Simulation summary

Task: estimate the PET-MAD-S 1.6 (machine-learned potential) result for Au$_3$AsS$_3$ [R3c].
Answer: C$_{44}$ 12.67 GPa

Q: What does DFT-PBEsol give for metallic silver?
A: The C$_{44}$ is 53.60 GPa, the polycrystalline Poisson's ratio ν (Hill average) is 0.366, the isotropic aggregate V$_P$ is 3.933 km/s, the S-wave velocity of the polycrystalline material is 1.808 km/s and the Debye temperature (elastic) is 237.5 K.
In experiments on it, the C44 is 46 GPa (single crystal, 300 K), the Poisson's ratio is 0.354 (treated as isotropic solid), the longitudinal speed of sound is 3704 m/s (isotropic, derived from tabulated elastic moduli), the transverse speed of sound is 1.6 km/s (isotropic) and the Debye temperature is 215 K (fcc).

Task: estimate the MACE-MPA-0 (machine-learned potential) result for EuCdZnP$_2$ [P3m1].
Answer: C$_{44}$ 29.20 GPa

Q: What does MACE-MPA-0 (machine-learned potential) give for In$_2$NP [P$\bar{4}$m2]?
A: The C$_{44}$ is 33.63 GPa, the polycrystalline Poisson's ratio ν (Hill average) is 0.346, the Vickers hardness H$_V$ from an empirical formula is 3.986 GPa, the isotropic aggregate V$_P$ is 4.486 km/s, the S-wave velocity of the polycrystalline material is 2.176 km/s and the Debye temperature (elastic) is 266.2 K.

Task: estimate the PET-OMat-S (machine-learned potential) result for ScTiN$_2$ [P4/mmm].
Answer: C$_{44}$ 160.8 GPa, polycrystalline Poisson's ratio ν (Hill average) 0.213, isotropic aggregate V$_P$ 9.592 km/s, S-wave velocity of the polycrystalline material 5.792 km/s and Debye temperature (elastic) 871.2 K

Q: What does PET-OMat-S (machine-learned potential) give for Mn$_6$GaSn [P$\bar{6}$m2] (remark: not the ground state)?
A: The C$_{44}$ is 51.39 GPa, the polycrystalline Poisson's ratio ν (Hill average) is 0.246, the isotropic aggregate V$_P$ is 4.220 km/s, the S-wave velocity of the polycrystalline material is 2.449 km/s and the Debye temperature (elastic) is 342.1 K.

Q: What does Stillinger-Weber (force field) give for CdHgSTe [P3m1]?
A: The C$_{44}$ is 19.69 GPa, the polycrystalline Poisson's ratio ν (Hill average) is 0.322, the isotropic aggregate V$_P$ is 3.415 km/s, the S-wave velocity of the polycrystalline material is 1.751 km/s and the Debye temperature (elastic) is 189.8 K.

Task: estimate the MACE-MPA-0 (machine-learned potential) result for YSc$_2$InN$_4$ [I$\bar{4}$m2].
Answer: C$_{44}$ 131.3 GPa

Q: What does SevenNet-l3i5 (machine-learned potential) give for Zr$_4$CrN$_5$ [I4/m]?
A: The C$_{44}$ is 81.10 GPa, the polycrystalline Poisson's ratio ν (Hill average) is 0.310, the isotropic aggregate V$_P$ is 6.964 km/s, the S-wave velocity of the polycrystalline material is 3.655 km/s and the Debye temperature (elastic) is 535.8 K.

Q: What does SevenNet-0 (machine-learned potential) give for DyScTe$_2$ [R$\bar{3}$m]?
A: The C$_{44}$ is 42.09 GPa, the polycrystalline Poisson's ratio ν (Hill average) is 0.341, the isotropic aggregate V$_P$ is 3.536 km/s, the S-wave velocity of the polycrystalline material is 1.738 km/s and the Debye temperature (elastic) is 192.9 K.

Task: estimate the DFT (LDA) result for palladium.
Answer: C$_{44}$ 78.55 GPa, polycrystalline Poisson's ratio ν (Hill average) 0.389, isotropic aggregate V$_P$ 4.903 km/s, S-wave velocity of the polycrystalline material 2.090 km/s and Debye temperature (elastic) 290.5 K
In the lab, it shows a C44 of 71.7 GPa (at room temperature, on a single crystal), a Poisson's ratio of 0.39 (fcc, 298 K, annealed), a longitudinal speed of sound of 4.64 km/s (cubic, 0 K), a transverse speed of sound of 1900 m/s (fcc) and a Debye temperature of 275 K (fcc, 298 K, calorimetric).

Q: What does MACE-MPA-0 (machine-learned potential) give for CsNaI2 [P-3m1]?
A: The C$_{44}$ is 6.11 GPa, the polycrystalline Poisson's ratio ν (Hill average) is 0.296, the isotropic aggregate V$_P$ is 2.202 km/s, the S-wave velocity of the polycrystalline material is 1.186 km/s and the Debye temperature (elastic) is 109.8 K.

Task: estimate the vdW-DF2 result for fluorite-type nickel disilicide.
Answer: C$_{44}$ 54.07 GPa, polycrystalline Poisson's ratio ν (Hill average) 0.343, isotropic aggregate V$_P$ 6.159 km/s, S-wave velocity of the polycrystalline material 3.010 km/s and Debye temperature (elastic) 412.0 K

Task: estimate the PET-OMat-S (machine-learned potential) result for ordered InP$_{0.6}$As$_{0.4}$ [R3m].
Answer: C$_{44}$ 25.65 GPa, polycrystalline Poisson's ratio ν (Hill average) 0.271, Vickers hardness H$_V$ from an empirical formula 4.372 GPa, isotropic aggregate V$_P$ 4.336 km/s, S-wave velocity of the polycrystalline material 2.432 km/s and Debye temperature (elastic) 266.3 K

Q: What does DFT-PBEsol give for Al$_2$NP [P3m1]?
A: The C$_{44}$ is 48.96 GPa, the polycrystalline Poisson's ratio ν (Hill average) is 0.295, the Vickers hardness H$_V$ from an empirical formula is 8.367 GPa, the isotropic aggregate V$_P$ is 8.328 km/s, the S-wave velocity of the polycrystalline material is 4.489 km/s and the Debye temperature (elastic) is 605.8 K.

Task: estimate the PBE+D3(BJ) result for zinc germanium dinitride [P$\bar{6}$m2].
Answer: C$_{44}$ -1.72 GPa

Task: estimate the MACE-MPA-0 (machine-learned potential) result for TiCo$_2$Ag [P4/mmm].
Answer: C$_{44}$ 121.2 GPa, polycrystalline Poisson's ratio ν (Hill average) 0.308, isotropic aggregate V$_P$ 5.643 km/s, S-wave velocity of the polycrystalline material 2.969 km/s and Debye temperature (elastic) 417.3 K

Task: estimate the PET-OMAD-S+D3(BJ) (machine-learned potential) result for HfZrSnS$_6$ [P3m1].
Answer: C$_{44}$ 17.48 GPa and polycrystalline Poisson's ratio ν (Hill average) 0.234

Q: What does SevenNet-0 (machine-learned potential) give for AlBNAs [P3m1]?
A: The C$_{44}$ is 34.23 GPa, the polycrystalline Poisson's ratio ν (Hill average) is 0.345, the isotropic aggregate V$_P$ is 7.027 km/s, the S-wave velocity of the polycrystalline material is 3.414 km/s and the Debye temperature (elastic) is 490.7 K.

Task: estimate the DFT (LDA) result for B2 ScPt [Pm-3m].
Answer: C$_{44}$ 60.52 GPa, polycrystalline Poisson's ratio ν (Hill average) 0.372, isotropic aggregate V$_P$ 4.338 km/s, S-wave velocity of the polycrystalline material 1.957 km/s and Debye temperature (elastic) 256.4 K
As measured, it has a Debye temperature of 227 K (CsCl type, calorimetric, extrapolated to 0 K).

Q: What does PET-MAD-S 1.6 (machine-learned potential) give for ordered ZnSe$_{0.5}$Te$_{0.5}$ [R$\bar{3}$m]?
A: The C$_{44}$ is 34.82 GPa, the polycrystalline Poisson's ratio ν (Hill average) is 0.286, the isotropic aggregate V$_P$ is 4.131 km/s, the S-wave velocity of the polycrystalline material is 2.263 km/s and the Debye temperature (elastic) is 272.0 K.

Task: estimate the DFT-PBE result for SrHg [Pm-3m].
Answer: C$_{44}$ 17.32 GPa, polycrystalline Poisson's ratio ν (Hill average) 0.269, isotropic aggregate V$_P$ 2.547 km/s, S-wave velocity of the polycrystalline material 1.433 km/s and Debye temperature (elastic) 148.8 K

Q: What does PET-MAD-S 1.6 (machine-learned potential) give for Cu$_2$HgSiSe$_4$ [I$\bar{4}$]?
A: The C$_{44}$ is 31.58 GPa.

Q: What does PET-OMat-S (machine-learned potential) give for Ta$_2$NbMoCo$_8$ [P3m1]?
A: The C$_{44}$ is 79.83 GPa.